{"compound": "MgZn₃O₄", "space_group": "R3̄m, No. 166", "system": "P = 4 GPa", "method": "N12-SX", "theoretical smallest direct gap [eV]": 3.557, "observed": "Mg0.25Zn0.75O (alloy, wurtzite, P63mc): band gap 3.8 eV (film, 300 K, optical absorption)"}
{"compound": "InSnF₅", "space_group": "Immm, No. 71", "method": "DD-RSH-CAM", "theoretical smallest direct gap [eV]": 5.803}